Computed values

At the PBE+D3(BJ) level, a two-dimensional crystal of AsSbSe2Te (bilayer, 0° twist, Se atop Se) (remark: doubtful) shows an E_vac − E_VBM of 5.31 eV. At the Stillinger-Weber (force field) level, ZnCdHg4S2Te4 (P3m1) (1 + 1 superlattice) shows a G_VRH of 16.28 GPa, a VRH Young's modulus of 43.79 GPa, a C11 of 63.92 GPa, a C12 of 34.42 GPa, a C13 of 36.57 GPa and a C33 of 85.42 GPa. According to PBE+D3(BJ), a two-dimensional crystal of ZrTe2 (zirconium ditelluride) (2L, θ = 0°, Te aligned over a deeper Te atom) has an a of 3.881 Å, a mean distance to the closest neighbouring atom of 2.891 Å, a distance between the outermost atomic planes of 10.27 Å and an interlayer separation d (center to center) of 6.603 Å. At the PBE level, CoNiAsP (P-3m1) (2 + 2 superlattice) shows a V/N of 13.2 Å³ per atom. According to LDA, SnGeSe2 (Cm) has a V/N of 24.1 Å³ per atom. According to r²SCAN, SnAlNi2Cu3Ag (Pmm2) (superlattice, 2/2 stacking) has an E_f of -0.06 eV per atom. At the PBEsol level, HfTiWMoSi4 (Pmm2) (1 + 1 superlattice) shows an E_f of -0.38 eV per atom. At the rigid-ion Morse (force field) level, rutile GeO2 (P42/mnm) shows a V/N of 9.4 Å³ per atom. As measured, it has a volume of 9.22 Å³/atom (diffraction). At the PBE level, AlInScN3 (Cm) shows an a of 5.916 Å, a b-axis length of 10.31 Å, a unit cell dimension c of 5.324 Å, a crystal density of 4.680 g/cm3, a mean distance to the closest neighbouring atom of 1.987 Å and an angle between the a and c axes of the conventional cell of 90.14 deg. According to LDA, VW (P4/mmm) (3 + 3 superlattice) has a density of electronic states g(E) within roughly 0.4 eV on either side of the Fermi level of 0.844 states/eV per atom. At the PET-OMat-S (machine-learned potential) level, LaThAg4 (P6/mmm) (2 + 2 superlattice) shows an incompressibility of 64 GPa. According to LDA, a sheet of GeSe2 (two layers, turned 180°, Se over a deeper Se) has a density of electronic states g(E) within roughly 0.2 eV on either side of the Fermi level of 0.288 states/eV per atom. According to TPSS, Pb2CGe (P63mc) has a density of electronic states g(E) within roughly 0.4 eV on either side of the Fermi level of 0.374 states/eV per atom. According to PBE+D3, Al3AsSb2 (P3m1) has a directionally averaged hole effective mass (harmonic mean) of 0.183 mₑ. At the vdW-DF-C09 level, a two-dimensional crystal of BiSbSe3 (2L, parallel, top-layer Se over bottom-layer Sb) shows an interlayer binding energy Eb of the two sheets of 0.363 J/m^2. At the PBEsol level, CaBr2 (calcium bromide) (Fm-3m) shows a calculated band gap of 3.69 eV. At the PBE level, FeCrCN (P-6m2) (superlattice, 3/3 stacking) shows a density of electronic states g(E) within roughly 0.4 eV on either side of the Fermi level of 0.805 states/eV per atom and a spin polarisation of the electronic states near the Fermi level of 2.17 %. According to PBE, ZnCd3S2TeSe (Pm) (superlattice, 1/1 stacking) has an electron effective mass m* of 0.08 mₑ. According to r²SCAN, vacancy-ordered double perovskite cesium hexabromostannate (Fm-3m) (remark: doubtful) has a directionally averaged hole effective mass (harmonic mean) of 1.310 mₑ. At the WC level, WGeSi (Cmmm) (remark: doubtful: it includes the strain energy of another functional's geometry) shows an E_f of -0.18 eV per atom. At the LDA level, In4Sb3As (Cm) shows a V/N of 32.2 Å³ per atom. At the PET-OMAD-S (machine-learned potential) level, MgHgSeTe (Pmm2) shows an E_f of -0.57 eV per atom. At the WC level, SnAg (R-3m) shows a density of electronic states g(E) within roughly 0.4 eV on either side of the Fermi level of 0.324 states/eV per atom. According to WC, PtNiFe6 (P4/mmm) (superlattice, 2/2 stacking) has a density of electronic states g(E) within roughly 0.4 eV on either side of the Fermi level of 1.056 states/eV per atom, a spin polarisation of the electronic states near the Fermi level of -41.33 % and a maximum atom-resolved spin moment of 2.751 Bohr magnetons. According to MACE-MPA-0 (machine-learned potential), GaAl2Sb3 (I-4m2) has a V/N of 29.9 Å³ per atom. According to MACE-MPA-0 (machine-learned potential), GaAlNP (Pm) (superlattice, 1/1 stacking) has a G_VRH of 48.30 GPa and a VRH Young's modulus of 124.6 GPa. At the PBE level, TiZrN (Pmn21) shows an a of 3.174 Å, a b-axis length of 5.196 Å, a unit cell dimension c of 5.196 Å, a crystal density of 5.934 g/cm3, a mean distance to the closest neighbouring atom of 2.152 Å and an average distance between Zr and its 3 nearest neighbours of 2.257 Å. At the r2SCAN+rVV10 level, Ge2NbSiC2Sn2 (P3m1) (superlattice, 1/1 stacking) shows a density of electronic states g(E) within roughly 0.4 eV on either side of the Fermi level of 0.437 states/eV per atom. According to r²SCAN, a two-dimensional crystal of WSTe (2L, parallel, top-layer S over bottom-layer W) (remark: doubtful) has an E_vac − E_VBM of 3.22 eV. According to SevenNet-l3i5 (machine-learned potential), TiCoPtCu (Pmmm) has an E_f of -0.43 eV per atom. According to PET-MAD-S 1.6+D3(BJ) (machine-learned potential), MgCdZn2S3Te (Pmm2) (3 + 3 superlattice) has a V/N of 23.4 Å³ per atom. At the MACE-MPA-0 (machine-learned potential) level, LaAl2SbO6 (P4/mmm) (superlattice, 2/2 stacking) shows an E_f of -2.73 eV per atom.